Calculated properties

WC-type tantalum(III) nitride (-2.4% biaxial strain in the (10-10) plane) was studied in HSE03, where its volume equals 10.3 Å³ per atom. Measurements on unstrained TaN (P-6m2) find a volume of 10.78 Å³/atom (diffraction).
TaNb2Ru8Co [Cm] (-1% biaxial strain in the (001) plane) was studied in r2SCAN meta-GGA, where its volume equals 14.1 Å³ per atom.
SrSnZnSb2 [Cmc2_1] was studied in r2SCAN meta-GGA, where its volume equals 29.9 Å³ per atom.
NiAg2Cu2Ir2 [P1] (P1 order with 46% unlike pairs) was studied in r2SCAN meta-GGA, where its volume equals 13.8 Å³ per atom.
Within r2SCAN meta-GGA, VCoGe [Pnma] is found to have a volume of 12.6 Å³ per atom.
Within DFT (PBEsol), Fe3In2B2 [Cmmm] (spins alternating (001) planes) is found to have a volume of 11.7 Å³ per atom.
WMo2Ni2 [I4mm] was studied in EAM (force field) (remark: doubtful: it relaxed to a cell whose proportions differ from the given one's by over 8%), where its volume equals 14.2 Å³ per atom.
Zr3AlN [Cmcm] (+1.6% biaxial strain in the (010) plane) was studied in r2SCAN meta-GGA, where its volume equals 17.8 Å³ per atom.
Within PET-OMat-S (machine-learned potential), ordered In0.5Al0.5N [P-3m1] is found to have a volume of 13.0 Å³ per atom.
Within DFT-LDA, Sc2TlInSe4 [P2/m] is found to have a volume of 23.7 Å³ per atom.
Within r2SCAN meta-GGA, TiVN2 [C2/m] (+0.75% uniaxial strain along [001]) is found to have a volume of 9.2 Å³ per atom.
thortveitite-type Sc2Ge2O7 [C2/m] was studied in vdW-DF, where its volume equals 13.3 Å³ per atom.